Simulation summary

Task: estimate the DFT (PBEsol) result for a two-dimensional (2D) nanosheet of MoVS<sub>4</sub> (uniaxially strained in-plane by -1.6%, normal to a shortest lattice vector).
Answer: unit cell dimension a 3.150 Å, b-axis length 5.358 Å, ⟨d<sub>NN</sub>⟩ 2.338 Å, geometric thickness (center to center of the outermost atoms) 3.078 Å, shortest Mo–X distance (X in the first shell) 2.368 Å and distance from molybdenum to the furthest atom in its first coordination sphere 2.384 Å

Experiment gives unstrained SiC (P63mc) a volume of 10.34 Å³/atom (diffraction).
Q: What does DFT (PBE) give for 2H-SiC (P63mc) (-1% biaxial strain in the (0001) plane)?
A: The atomic volume is 10.3 Å³/atom.

Task: estimate the r²SCAN+rVV10 result for Ge<sub>2</sub>ScSbTe<sub>5</sub> (R3m, #160).
Answer: theoretical density 5.876 g/cc, ⟨d<sub>NN</sub>⟩ 2.873 Å, unit cell dimension a 4.151 Å, c 53.97 Å and ⟨d<sub>NN</sub>⟩ (Sc site, 6-fold coordination) 2.936 Å

Task: estimate the r2SCAN meta-GGA result for Ti<sub>2</sub>TaNbRu<sub>4</sub> (P4/mmm, #123) (remark: doubtful).
Answer: near-Fermi-level density of states (DOS, window half-width ≈ 0.2 eV) 0.756 states/eV per atom

Q: What does DFT (PBE) give for Sr<sub>2</sub>MnCoO<sub>6</sub> (P4/mmm, #123)?
A: The heat of formation is -1.97 eV atom⁻¹.

Task: estimate the DFT (PBEsol) result for PtHgIn (P3m1) (P3m1 order with 33% unlike pairs).
Answer: atomic volume 21.7 Å³/atom

Q: What does HSE06@PBE give for PbZrO<sub>3</sub> (P4mm, #99)?
A: The computed energy gap is 3.17 eV.

Task: estimate the r2SCAN meta-GGA result for Pb<sub>2</sub>NbSnO<sub>6</sub> (I4/m, #87).
Answer: theoretical density 8.783 g/cc and ⟨d<sub>NN</sub>⟩ 2.157 Å

Q: What does DFT (PBE) give for Hf<sub>2</sub>TiMoSi<sub>4</sub> (Pmm2, #25)?
A: The atomic volume is 16.3 Å³/atom.

Task: estimate the DFT (PBE) result for Ti4NbN5 (R-3m).
Answer: atomic volume 9.9 Å³/atom

Experiment gives unstrained CoPd (alloy, Fm-3m) an ordered moment of 2 μB (for Co, neutron diffuse scattering).
Q: What does DFT (PBE) give for CoPd (P-6m2, #187) (+1.5% [0001] uniaxial strain, lateral dimensions fixed)?
A: The near-Fermi-level density of states (DOS, window half-width ≈ 0.2 eV) is 1.083 states/eV per atom, the Fermi-surface average of v<sub>F</sub> is 3.240 10⁵ m/s, the spin polarization near E<sub>F</sub> is -74.52 %, the maximum local spin moment is 2.056 μ_B, the strain energy per atom is 3.173 meV atom⁻¹ and the uniaxial normal stress (compression negative) is 4.834 GPa.

Task: estimate the HSE06 hybrid DFT result for YScIn<sub>2</sub>N<sub>4</sub> (Pmm2, #25) (+1.6% axial strain in the [100] direction).
Answer: computed energy gap 2.24 eV